Calculations on Hg4Cd2STe5 (No. 156) (under uniaxial strain of +1.5% in the [1-100] direction) with r2SCAN meta-GGA yield an atomic volume of 33.9 Å³ per atom.

With r2SCAN-L, we obtain for InHf2B2 (No. 65) an atomic volume of 14.9 Å³ per atom.

With r2SCAN+rVV10, we obtain for Ta2SrBaN2O4 (No. 107) an atomic volume of 13.7 Å³ per atom.

With DFT (PBEsol), we obtain for LaFrO2 (No. 194) an atomic volume of 21.2 Å³ per atom.

Experiment gives TaInO4 (P2/c) a volume of 11.98 Å³/atom (diffraction). Calculations on TaInO4 (No. 12) with DFT (PBEsol) yield an atomic volume of 14.2 Å³ per atom.

With r2SCAN meta-GGA, we obtain for Zn5MgS4Te2 (No. 156) an atomic volume of 23.0 Å³ per atom.

With GFN1-xTB (tight binding), we obtain for Al3GaAs2PSb (No. 6) ((001) biaxial strain, ε = -0.5%) an atomic volume of 22.8 Å³ per atom.

Calculations on NbHf2ScO8 (No. 82) with DFT (PBEsol) yield an atomic volume of 10.8 Å³ per atom.

Calculations on Sn3PdAu4 (No. 25) with DFT (PBEsol) yield an atomic volume of 21.2 Å³ per atom.

As measured, Mo3Si (Pm-3n) has a volume of 14.58 Å³/atom (diffraction). With BEEF-vdW, we obtain for A15 Mo3Si (No. 223) an atomic volume of 14.8 Å³ per atom.

In experiments on ZrVSi (P4/nmm), the volume is 16.41 Å³/atom (diffraction). With HSE06 hybrid DFT, we obtain for ZrVSi (P4/nmm) an atomic volume of 16.1 Å³ per atom.

With HSE06 hybrid DFT, we obtain for Ca2NF (Fd-3m) an atomic volume of 15.5 Å³ per atom.

Calculations on ZnHg3Se4 (No. 160) ((11-20) biaxial strain, ε = +2%) with r2SCANh yield an atomic volume of 28.1 Å³ per atom.

As measured, unstrained Cu2ZnSnS4 (I-4) has a volume of 20.02 Å³/atom (293 K, diffraction). Calculations on Cu2ZnSnS4 (I-4) (+1% uniaxial strain along [001]) with HSE06 hybrid DFT yield an atomic volume of 20.3 Å³ per atom.

Calculations on Ti2SiC (No. 123) (under uniaxial strain of +1% in the [100] direction) with r2SCAN meta-GGA yield an atomic volume of 13.4 Å³ per atom.

As measured, AlLu2Si2 (Immm) has a volume of 19.07 Å³/atom (diffraction). With r2SCAN meta-GGA, we obtain for AlLu2Si2 (No. 71) an atomic volume of 18.9 Å³ per atom.

With OFR2, we obtain for AlGa2NSb2 (No. 119) an atomic volume of 19.9 Å³ per atom.

Calculations on CuPdLa2 (No. 123) with HSE06 hybrid DFT yield an atomic volume of 24.9 Å³ per atom.

Calculations on SnTi3 (No. 221) ((001) biaxial strain, ε = -1.6%) with WC yield an atomic volume of 17.3 Å³ per atom.

Calculations on Ba2SiS4 (Ama2) with DFT (PBEsol) yield an atomic volume of 27.4 Å³ per atom.

With r2SCAN+SOC, we obtain for ZnIr2Ge (No. 123) an atomic volume of 13.9 Å³ per atom.

Calculations on AuTa (No. 67) (at a pressure of 20 GPa) with DFT (PBEsol) yield an atomic volume of 15.9 Å³ per atom.

Calculations on SnAu2MgSr (No. 119) with optB86b-vdW yield an atomic volume of 24.1 Å³ per atom.

With AM05, we obtain for HgMg4O5 (No. 87) an atomic volume of 10.5 Å³ per atom.

Calculations on BiZnAgO4 (No. 82) with DFT (PBEsol) yield an atomic volume of 16.0 Å³ per atom.

With OFR2, we obtain for AlGaAsSb (No. 25) an atomic volume of 25.6 Å³ per atom.

With r2SCAN+D3(BJ), we obtain for SiGe3Te4I4 (No. 1) an atomic volume of 36.5 Å³ per atom.

Calculations on Sn2Pb2SeTe3 (No. 166) with DFT (PBEsol) yield an atomic volume of 30.9 Å³ per atom.

With PET-OMAD-S (machine-learned potential), we obtain for Zr4Se3S (No. 107) an atomic volume of 19.2 Å³ per atom.

Calculations on NbW2VSi4 (No. 25) with PET-OMat-S (machine-learned potential) (remark: doubtful: it relaxed to a cell whose proportions differ from the given one's by over 8%) yield an atomic volume of 15.0 Å³ per atom.

Calculations on Cu2GeSSe2 (No. 36) ((010) biaxial strain, ε = -1.2%) with HSE06 hybrid DFT yield an atomic volume of 20.4 Å³ per atom.

Calculations on Hg4Si3GeSe4 (No. 8) with DFT (PBEsol) yield an atomic volume of 22.6 Å³ per atom.